DFT results

## trigonal Cd2ZnS2Se (space group P3m1, #156)
Stillinger-Weber (force field) results
elastic constant C44: 32.04 GPa
Poisson's ratio (Hill average): 0.281
longitudinal speed of sound in a polycrystal: 4.856 km/s
transverse speed of sound in a polycrystal: 2.682 km/s
elastic Debye temperature: 309.1 K

## trigonal Sc2Ge2Te5 (space group P-3m1, #164)
DFT (LDA) results
remark: doubtful: it includes the strain energy of another functional's geometry
formation energy: -0.67 eV/atom

## tetragonal Ca-Co-Ag compound Ca2CoAg (space group P4/mmm, #123), under biaxial strain of +1% in the (001) plane
MACE-MPA-0 (machine-learned potential) results
energy relative to the unstrained cell: 0.821 meV/atom
mean in-plane stress, positive in tension: 0.563 GPa

## cubic Ho-Au-Sn compound HoAuSn (space group F-43m, #216), under biaxial strain of +3% in the (001) plane
WC results
calculated band gap: 0.00 eV

## hexagonal SbBN2 (space group P-62m, #189)
DFT (LDA) results
volume: 11.8 Å³/atom

## orthorhombic europium neodymium copper sulfide (EuNdCuS3) (space group Pnma, #62)
PBE+U results
formation energy: -1.90 eV/atom

## rutile MgF2 (space group P42/mnm, #136)
MACE-MPA-0 (machine-learned potential) results
shear modulus (Hill average): 51.82 GPa
Young's modulus (Hill average): 129.6 GPa
elastic constant C11: 120.6 GPa
elastic constant C12: 72.43 GPa
elastic constant C13: 53.42 GPa
elastic constant C33: 186.0 GPa
experiment: shear modulus = 53.9 GPa, Young's modulus = 139 GPa, C11 = 138 GPa (single crystal), C12 = 88 GPa (single crystal), C13 = 63.5 GPa (298 K, ultrasonic pulse superposition), C33 = 205.3 GPa (298 K, ultrasonic pulse superposition)

## hexagonal lutetium gold germanide (LuAuGe) (space group P63mc, #186)
PBEsol+D3(BJ) results
volume: 18.8 Å³/atom
experiment: volume = 19.68 Å³/atom (diffraction)

## fcc Sb
DFT-PBEsol results
density: 7.778 g/cm³
mean distance to the nearest neighbour: 3.325 Å
lattice constant a: 4.702 Å
mean distance from the Sb site to its 12 nearest neighbours: 3.325 Å
experiment: a = 4.61 Å (diffraction); Sb (grey, R-3m): density = 6.68 g/cm³ (293 K)

## Fe2Co2PtNi3 (space group P4mm), -3% uniaxial strain along [001]
MACE-MPA-0 (machine-learned potential) results
energy relative to the unstrained cell: 4.242 meV/atom
uniaxial stress, positive in tension: -3.648 GPa

## tetragonal tantalum vanadium selenide (TaVSe5) (space group I4mm, #107)
DFT (r2SCAN) results
density of states within about 0.2 eV of the Fermi level: 0.448 states/eV per atom
spin polarisation near the Fermi level: 57.54 %
largest spin moment on one atom: 1.077 μB

## orthorhombic NdGeSi (space group Imma, #74), under biaxial strain of -3% in the (001) plane
DFT-PBE results
largest spin moment on one atom: 3.067 μB
mean in-plane stress, positive in tension: -1.955 GPa

## La2Y2N3F3 (space group Pm), -1.6% uniaxial strain along [001]
DFT-PBE results
mean electron effective mass: 0.59 m_e

## hexagonal In2PCl (space group P-6m2, #187)
rev-vdW-DF2 results
volume: 33.9 Å³/atom

## Ba2TiSnO6 (space group P4/mmm), +3% biaxial strain in the (001) plane
rigid-ion Morse (force field) results
energy relative to the unstrained cell: 17.50 meV/atom
mean in-plane stress, positive in tension: 6.614 GPa

## rhombohedral scandium aluminum oxide (ScAlO3) (space group R3c, #161), under biaxial strain of -1.5% in the (0001) plane
SevenNet-0 (machine-learned potential) results
remark: without LO-TO splitting
highest zone-center phonon frequency: 712 cm-1

## orthorhombic B4N3P (space group Imm2, #44)
GFN1-xTB (tight binding) results
lowest optical phonon at the zone centre (negative if imaginary): -319.4 cm⁻¹

## rhombohedral lead titanium oxide (PbTiO3) (space group R3m, #160)
DFT-PBE results
volume: 12.9 Å³/atom
experiment: PbTiO3 (P4mm): volume = 12.68 Å³/atom (298 K, diffraction)

## NbTi2Si6 (space group C222), -0.75% uniaxial strain along [010]
DFT-PBE results
longest distance from Si to its first shell of neighbours: 3.309 Å
mean transverse strain: 0.090 %

## orthorhombic GaBO2S (space group Ima2, #46), shear strain of +3.6% between the [010] and [001] directions
DFT-PBE results
mean electron effective mass: 0.36 m_e

## rhombohedral lutetium gallium aluminum oxide (LuGa2AlO6) (space group R3, #146)
MACE-MPA-0 (machine-learned potential) results
bulk modulus: 177 GPa

## orthorhombic tin zirconium niobium oxide (Sn2ZrNbO6) (space group Pmm2, #25)
optB88-vdW results
formation energy: -2.48 eV/atom

## ZrWC (space group P3m1)
SCAN results
density of states within about 0.2 eV of the Fermi level: 0.350 states/eV per atom
mean Fermi velocity: 2.182 10⁵ m/s

## rhombohedral Mn-Fe compound Mn2Fe5 (space group R-3m, #166), under uniaxial strain of +4.5% in the [0001] direction, other dimensions fixed
DFT-PBE results
remark: doubtful
density of states within about 0.2 eV of the Fermi level: 1.873 states/eV per atom
energy relative to the unstrained cell: 34.02 meV/atom
uniaxial stress, positive in tension: 21.79 GPa

## orthorhombic scandium indium nitride (Sc5InN6) (space group Cmmm, #65), under biaxial strain of +2% in the (100) plane
AM05 results
mean electron effective mass: 0.26 m_e

## PtAu (space group P-6m2)
EAM (force field) results
volume: 16.1 Å³/atom

## cubic perovskite MgSnO3
MACE-MPA-0 (machine-learned potential) results
bulk modulus: 164 GPa

## orthorhombic vanadium ruthenium oxide (VRuO4) (space group Cmmm, #65), +2.4% strain applied along the [001] axis
CHGNet 0.3.0 (machine-learned potential) results
remark: doubtful: it relaxed to a cell whose proportions differ from the given one's by over 8%
energy relative to the unstrained cell: 3.422 meV/atom
uniaxial stress, positive in tension: 4.106 GPa

## rock salt TiN (space group Fm-3m, #225)
DFT-PBE results
volume: 9.6 Å³/atom
experiment: volume = 9.51 Å³/atom (diffraction)

## tetragonal Sm-Pd-Zn compound SmPd2Zn2 (space group I4/mmm, #139)
DFT-PBEsol results
net magnetic moment: 1.20 μB/atom

## orthorhombic tantalum niobium oxide (TaNbO5) (space group Pmc21, #26), under biaxial strain of +3% in the (010) plane, other dimensions fixed
LAK results
calculated smallest direct gap: 3.128 eV

## trigonal Rh-Co-Ni compound RhCo6Ni5 (space group P3m1, #156)
optB88-vdW results
density of states within about 0.4 eV of the Fermi level: 1.233 states/eV per atom
spin polarisation near the Fermi level: -55.24 %
largest spin moment on one atom: 1.652 μB